First-principles data

We ran MS2 on tetragonal UB4 (P4/mbm) and found that its cell parameter a is 6.979 Å and its c-axis length is 3.939 Å. Experimentally, UB4 (P4/mbm) has a = 7.075, c = 3.979 Å (UB4 type, X-ray diffraction).
When monoclinic Na7Co2O6 (C2/c) is calculated with GGA-PBEsol, the volume is 14.1 A^3/atom. Experiment gives Na7Co2O6 (C2/c) a volume of 14.47 Å³/atom (diffraction).
When MgFe2O4 (Imma) is calculated with r2SCAN, with HSE06's ε∞, the static k value is 16.2. Experiment gives MgFe2O4 (Fd-3m) a static permittivity of 8.5 (298 K).
When orthorhombic GdPd (Cmcm) is calculated with LDA, the enthalpy of formation is -0.86 eV per atom. Experimentally, it has a formation enthalpy of -165 kJ/mol (298 K, high temperature calorimetry).
We ran r²SCAN on tremolite (Ca2Mg5Si8O22(OH)2) (at the r2SCAN+D4 geometry) and found that its ε_inf is 2.64.
We ran r2SCAN-L on rhombohedral Sb2Te3 (R-3m) and found that its enthalpy of formation is -0.12 eV per atom. Experiment gives Sb2Te3 (R-3m) a formation enthalpy of -56.5 kJ/mol (rhombohedral, 298 K).
When orthorhombic Pb3(B3O7)(NO3) (Pnma) is calculated with BLYP (remark: it relaxed far from the starting structure), the cell parameter a is 10.908 Å, the b is 8.352 Å and the c-axis length is 11.493 Å. Experimentally, Pb3(B3O7)(NO3) (Pnma) has a = 10.348, b = 7.891, c = 11.212 Å (293 K, diffraction, on the paper's own axes).
We ran rVV10 on hexagonal YCo3B2 (P6/mmm) and found that its longitudinal elastic wave velocity is 7.14 km s⁻¹, its S-wave velocity VS is 4.12 km s⁻¹ and its θD is 610 K. In the lab, it shows a Debye temperature of 573 K (calorimetric, specific heat).
When half-Heusler TiNiSn is calculated with GGA-PBEsol, the volume is 16.9 A^3/atom. In the lab, TiNiSn (F-43m) shows a volume of 17.44 Å³/atom (diffraction).
We ran BEEF-vdW on rhombohedral Ag5IO6 (R-3c) and found that its cell parameter a is 6.059 Å and its c-axis length is 33.130 Å. Measurements on it find a = 5.937, c = 32.147 Å (diffraction).
We ran r2SCANh on monoclinic B2S3 (P21/c) and found that its calculated min. direct gap is 3.33 eV.
We ran r2SCAN+rVV10 on tetragonal WSi2 (I4/mmm) and found that its second-order elastic constant C33 is 594 GPa, its second-order elastic constant C44 is 224 GPa and its second-order elastic constant C66 is 222 GPa. In the lab, it shows a C33 of 552.3 GPa, a C44 of 211.6 GPa and a C66 of 217.5 GPa.